Computed values

Formula & Symmetry & System & Theory & Remark & Result & experimental value \\
\hline
RuNiAl2 & P4/mmm & - & WC & - & density of states within about 0.2 eV of the Fermi level 0.358 states/eV per atom; mean Fermi velocity 5.240 10⁵ m/s; shear modulus (Hill average) 111.2 GPa; Young's modulus (Hill average) 280.9 GPa; elastic constant C11 307.8 GPa; elastic constant C12 144.7 GPa & - \\
ReSTe & - & two-dimensional crystal & DFT-r2SCAN & - & density of states within about 0.2 eV of the Fermi level 0.908 states/eV per atom & - \\
Si$_4$TaW & #65 & uniaxially strained by -1.5% along [001] & DFT (LDA) & - & density of states within about 0.2 eV of the Fermi level 0.239 states/eV per atom & - \\
TaW & #65 & - & DFT-PBEsol & - & density of states within about 0.2 eV of the Fermi level 0.705 states/eV per atom; mean Fermi velocity 6.672 10⁵ m/s; shear modulus (Hill average) 81.81 GPa; Young's modulus (Hill average) 222.3 GPa; Poisson's ratio (Hill average) 0.358; longitudinal speed of sound in a polycrystal 4.494 km/s & - \\
Ba$_2$O$_6$TiV & #123 & uniaxially strained by +2% along [001] & DFT-r2SCAN & - & density of states within about 0.2 eV of the Fermi level 0.170 states/eV per atom; spin polarisation near the Fermi level 99.97 %; largest spin moment on one atom 1.045 μB; energy relative to the unstrained cell 2.976 meV/atom; uniaxial stress, positive in tension 3.964 GPa & - \\
BiBrFe & #31 & constrained to the FeBiI lattice & DFT-PBEsol & - & density of states within about 0.2 eV of the Fermi level 0.946 states/eV per atom; spin polarisation near the Fermi level -54.33 %; largest spin moment on one atom 2.291 μB & - \\
dhcp Al & #194 & +1.5% shear deformation between [1$\bar{1}$00] and [11$\bar{2}$0] & DFT-PBE & - & density of states within about 0.2 eV of the Fermi level 0.406 states/eV per atom; mean Fermi velocity 12.98 10⁵ m/s; energy relative to the unstrained cell 0.279 meV/atom; shear stress 0.367 GPa & - \\
Cu$_3$Pd$_3$Sn$_2$ & #166 & constrained to the Ni$_3$Cu$_3$Sn$_2$ lattice & DFT-r2SCAN & - & density of states within about 0.2 eV of the Fermi level 0.266 states/eV per atom & - \\
Al$_4$CuRh & #97 & uniaxially strained by -1% along [110] & AM05 & - & density of states within about 0.2 eV of the Fermi level 0.369 states/eV per atom; energy relative to the unstrained cell 0.665 meV/atom; uniaxial stress, positive in tension -1.473 GPa & - \\
HfS$_3$SeW & #156 & - & DFT-PBEsol & - & density of states within about 0.2 eV of the Fermi level 0.257 states/eV per atom & - \\
Hf3NbC4 & R-3m & - & rSCAN & - & density of states within about 0.2 eV of the Fermi level 0.227 states/eV per atom & - \\
C$_2$TaW & #25 & under biaxial strain of +2% in the (001) plane & DFT-PBEsol & - & density of states within about 0.2 eV of the Fermi level 0.633 states/eV per atom; mean Fermi velocity 3.664 10⁵ m/s & - \\
As$_2$BaCoFe & #119 & ε$_{biax}$ = +2% in the (001) plane, all other strains zero & DFT-PBEsol & - & density of states within about 0.2 eV of the Fermi level 0.591 states/eV per atom; energy relative to the unstrained cell 9.480 meV/atom; mean in-plane stress, positive in tension 4.057 GPa & - \\
As$_4$CdGe$_2$Sn & #8 & - & DFT-PBEsol & - & density of states within about 0.2 eV of the Fermi level 0.328 states/eV per atom & - \\
BGaSb$_2$ & #187 & - & DFT (LDA) & doubtful & density of states within about 0.2 eV of the Fermi level 0.138 states/eV per atom & - \\
WGe2 & I4/mmm & +1% biaxial strain in the (100) plane & DFT-PBE & - & density of states within about 0.2 eV of the Fermi level 0.315 states/eV per atom; mean Fermi velocity 4.680 10⁵ m/s; energy relative to the unstrained cell 3.259 meV/atom; mean in-plane stress, positive in tension 3.333 GPa & - \\
B2 NiAl & Pm-3m & - & DFT-PBE & - & density of states within about 0.2 eV of the Fermi level 0.428 states/eV per atom; mean Fermi velocity 7.198 10⁵ m/s; shear modulus (Hill average) 70.71 GPa; Young's modulus (Hill average) 184.8 GPa; elastic constant C11 203.2 GPa; elastic constant C12 137.9 GPa & shear modulus 70 GPa (single crystal, aggregate average of measured single-crystal constants), Young's modulus 206 GPa (B2), C11 211.5 GPa (B2), C12 135.4 GPa (single crystal) \\
CCr$_2$N & #187 & - & DFT-PBE & - & density of states within about 0.2 eV of the Fermi level 0.453 states/eV per atom & - \\
TiNbSi4 & F222 & +1.6% uniaxial strain along [100] & DFT-PBE & - & density of states within about 0.2 eV of the Fermi level 0.257 states/eV per atom; energy relative to the unstrained cell 3.814 meV/atom; uniaxial stress, positive in tension 5.093 GPa & - \\
GeHf & #225 & - & TPSS & - & density of states within about 0.2 eV of the Fermi level 0.260 states/eV per atom; mean Fermi velocity 4.958 10⁵ m/s & - \\
1T-NbSe$_2$ & - & - & PBE+D2 & - & density of states within about 0.2 eV of the Fermi level 0.587 states/eV per atom; mean Fermi velocity 4.719 10⁵ m/s & - \\
CHfW & #156 & - & WC & - & density of states within about 0.2 eV of the Fermi level 0.358 states/eV per atom; mean Fermi velocity 2.234 10⁵ m/s & - \\
Sn & P63/mmc & - & SCAN & doubtful & density of states within about 0.2 eV of the Fermi level 0.059 states/eV per atom & - \\
TaNb3C2N2 & Cm & -1% uniaxial strain along [010] & DFT (LDA) & - & density of states within about 0.2 eV of the Fermi level 0.425 states/eV per atom; energy relative to the unstrained cell 0.565 meV/atom; uniaxial stress, positive in tension -1.502 GPa & - \\